First-principles data

ordered HfSe<sub>1.5</sub>Te<sub>0.5</sub> in P2/m, neutral Te<sub>Se</sub> center (site 3 of 3), cell size N<sub>atoms</sub> = 24 by rVV10 -> calculated energy gap between occupied and unoccupied states 0.000 eV
La<sub>2</sub>AgAu in Pmn2<sub>1</sub> by rMS-RPBEl (remark: doubtful: it includes the strain energy of another functional's geometry) -> formation energy referenced to the Pnma phases of LaAu and LaAg -3.252 meV per atom
Hf4VC5 in R-3m, neutral V-on-Hf antisite (site 2 of 2), 30-atom cell, from the pure elements by DFT (PBEsol) -> defect formation enthalpy ΔH<sub>f</sub> 1.59 eV
Sc<sub>5</sub>Co<sub>4</sub>Cu in P4/mmm by SevenNet-l3i5 (machine-learned potential) -> bulk modulus K 114 GPa
chalcopyrite AgAlTe<sub>2</sub> by BLYP -> calculated widest gap in the density of states around E<sub>F</sub> 1.366 eV, calculated energy gap between occupied and unoccupied states 1.366 eV; vs lab value: band gap = 2.27 eV
La<sub>2</sub>CoPtO<sub>6</sub> in P2<sub>1</sub>/c by HSE06 hybrid DFT -> calculated widest gap in the density of states around E<sub>F</sub> 3.195 eV, calculated energy gap between occupied and unoccupied states 3.195 eV, maximum local spin moment 2.644 μB; vs lab value: ordered moment = 2.8 μB (monoclinic double perovskite, for Co, 12 K, neutron powder diffraction)
(110)-oriented YIrGe surface in Pnma, slab thickness = 5.4 Å by DFT (PBEsol) -> electronic DOS in a window of about ±0.2 eV centered on the Fermi energy 0.519 states/eV per atom
TiSn<sub>3</sub>S<sub>6</sub>Se<sub>2</sub> in C2, neutral Sn<sub>Se</sub> center, 24 atoms per supercell, pure elements as reference by r2SCAN meta-GGA -> defect formation enthalpy ΔH<sub>f</sub> 0.94 eV
Y<sub>2</sub>Ir<sub>4</sub>GaGe<sub>3</sub> in P-4m2 by DFT (PBEsol) -> electronic DOS in a window of about ±0.4 eV centered on the Fermi energy 0.518 states/eV per atom
La6Sb3As2Te in C2/m by HSE06 hybrid DFT -> electronic DOS in a window of about ±0.4 eV centered on the Fermi energy 0.205 states/eV per atom
(100)-oriented YbCeSe<sub>3</sub> surface in Cmcm, slab thickness = 4.0 Å by DFT (PBEsol) (remark: doubtful: the smearing may have much effect on the result) -> ionisation energy 5.11 eV
Ba2OsH6 in Fm-3m, (111) surface, 4.6 Å film by DFT (PBEsol) -> EA 0.98 eV
Mg<sub>3</sub>Al<sub>13</sub> in Amm2, neutral V<sub>Al</sub> center (site 7 of 7), cell size N<sub>atoms</sub> = 32 by DFT (PBEsol) (remark: doubtful: the k-mesh, or the interpolation on it, may be too coarse) -> electronic DOS in a window of about ±0.4 eV centered on the Fermi energy 0.374 states/eV per atom
(10-10)-oriented YAuO<sub>2</sub> surface in P6<sub>3</sub>/mmc, slab thickness = 9.2 Å by HSE06@PBE -> EA 2.44 eV
Y15PbN16 in Im-3m by HSE06 hybrid DFT (remark: doubtful) -> maximum local spin moment 0.104 μB
(100)-oriented CaZrV<sub>2</sub>O<sub>8</sub> surface in I-4m2, slab thickness = 10.5 Å by LDA+U -> EA 4.78 eV
(110)-oriented La<sub>5</sub>Ag<sub>4</sub>Cu surface in P4/mmm, slab thickness = 5.2 Å by HSE06 hybrid DFT -> electronic DOS in a window of about ±0.2 eV centered on the Fermi energy 1.104 states/eV per atom
(001)-oriented Ti<sub>2</sub>GeO<sub>6</sub> surface in P4<sub>2</sub>/mnm, slab thickness = 4.4 Å by r2SCAN+D3(BJ)-ATM -> surface energy per unit area 2.56 J/m2
(001)-oriented CaGaAl<sub>2</sub> surface in Pnma, slab thickness = 11.3 Å by TM (remark: doubtful) -> electronic DOS in a window of about ±0.2 eV centered on the Fermi energy 0.431 states/eV per atom
PtAg3Zn4 in P4/mmm, (110) surface, 10.2 Å film by optPBE-vdW (remark: doubtful) -> electronic DOS in a window of about ±0.2 eV centered on the Fermi energy 0.372 states/eV per atom
Ni6SiS2 in I4mm, (100) surface, 5.2 Å film by HISS -> calculated electronic band gap 0.00 eV
Ag6ZnSn2 in Immm, (110) surface, 5.7 Å film by r2SCAN meta-GGA -> E<sub>vac</sub> − E<sub>F</sub> 4.43 eV
Zn2SiO5 in Imm2, Ga substituting for Si, 1 in 4 by r2SCAN meta-GGA -> lattice parameter a 7.741 Å, lattice parameter b 11.14 Å, c-axis lattice parameter 5.163 Å, mean dopant-site bond length (CN = 4) 1.819 Å, lattice volume change on a per-atom basis 2.499 %
Zn8SSe7 in P3m1, Cl substituting for Se (site 3 of 7), 1 in 21 by r2SCAN meta-GGA -> substitution energy E<sub>sub</sub> 1.58 eV